DFT results

When B33 NiTi (space group Cmcm) (-1% biaxial strain in the (001) plane) is calculated with DFT-LDA, the volume is 12.7 Å³ per atom. Experimentally, unstrained NiTi (P21/m) has a volume of 13.73 Å³/atom (diffraction).
We ran r2SCAN meta-GGA on Sr4GeTe5 (space group No. 139) (same cell size and shape as Sr4SnTe5) and found that its calculated smallest direct gap is 1.349 eV.
When rock-salt MgSe (+2.4% strain applied along the [001] axis) is calculated with r2SCAN meta-GGA, the lowest optical phonon at the zone centre (negative if imaginary) is 130.7 cm⁻¹, the mean electronic relative permittivity is 5.758, the long-wavelength refractive index (mean over directions) is 2.400 and the birefringence (extraordinary less ordinary index) is 0.016. In experiments on unstrained MgSe (rock salt, Fm-3m), the refractive index is 2.44 (at 589 nm). In experiments on unstrained MgSe (rock-salt, Fm-3m), the electronic permittivity is 5.95.
When Cs3CdH5 (space group I4/mcm) is calculated with r2SCAN meta-GGA, the calculated band gap is 3.06 eV.
When TiV2N (space group P4/nmm) is calculated with SevenNet-l3i5 (machine-learned potential), the elastic constant C44 is 38.19 GPa, the Poisson's ratio (Hill average) is 0.340, the longitudinal speed of sound in a polycrystal is 6.892 km/s, the transverse speed of sound in a polycrystal is 3.392 km/s and the elastic Debye temperature is 497.5 K.
We ran DFT (PBEsol) on Sn5GeS2Se2Te2 (space group No. 8) and found that its formation energy is -0.35 eV per atom.
We ran DFT (PBEsol) on W3Ge2Si4 (space group No. 21) and found that its lowest optical phonon at the zone centre (negative if imaginary) is 127.1 cm⁻¹.
When Be2V (space group No. 194) (same cell size and shape as Be2Mo) is calculated with optPBE-vdW, the calculated band gap is 0.00 eV.
When LaMo2Ge2C (space group P4/mmm) is calculated with HSE06 hybrid DFT (remark: without LO-TO splitting), the highest zone-center phonon frequency is 495 cm⁻¹.
We ran CAM-B3LYP on Ba2LiAuO4 (space group No. 123) and found that its calculated band gap is 5.50 eV.
We ran PET-OMat-S (machine-learned potential) on CaAgAl6 (space group No. 123) and found that its formation energy is -0.13 eV per atom.
When YAl (space group No. 63) is calculated with DFT-LDA, the density of states within about 0.2 eV of the Fermi level is 1.175 states/eV per atom and the mean Fermi velocity is 2.709 10⁵ m/s.
We ran HSEsol on CaAs2 (space group P21/m) (remark: doubtful: the k-points may have missed a band edge, or a crossing of bands) and found that its calculated smallest direct gap is 0.172 eV.
When KLi5F6 (space group No. 12) is calculated with r2SCAN meta-GGA, the volume is 10.1 Å³ per atom.
When ordered CaSe0.8Te0.2 (space group No. 87) (under biaxial strain of -3% in the (001) plane, other dimensions fixed) is calculated with DFT (PBEsol) (remark: without LO-TO splitting), the highest zone-center phonon frequency is 244 cm⁻¹.
We ran BEEF-vdW on Au7Pt (space group No. 225) and found that its formation energy is 0.00 eV per atom.